At the DFT (r2SCAN) level, tetragonal PbSrSSe (P4/mmm, No. 123) (remark: without LO-TO splitting) shows a highest zone-center phonon frequency of 194 cm⁻¹.

Experimentally, MgTiO3 (R-3) has a highest zone-centre phonon of 714 cm⁻¹ (powder, 293 K, Raman spectroscopy). According to rigid-ion Morse (force field), MgTiO3 (Cmcm) (remark: without LO-TO splitting) has a highest zone-center phonon frequency of 789 cm⁻¹.

According to DFT (r2SCAN), orthorhombic SnGe₅ (Imm2, No. 44) (remark: without LO-TO splitting) has a highest zone-center phonon frequency of 284 cm⁻¹.

At the DFT (LDA) level, tetragonal AlInP₂ (I4̄2d, No. 122) (+3% (001) biaxial strain) (remark: without LO-TO splitting) shows a highest zone-center phonon frequency of 426 cm⁻¹.